| compound | symmetry | method | V/N [A^3/atom] | lab value |
|---|---|---|---|---|
| BaTiS3 | P63mc | DFT-r2SCAN | 23.4 | BaTiS3 (P63/mmc): volume 22.92 Å³/atom (diffraction) |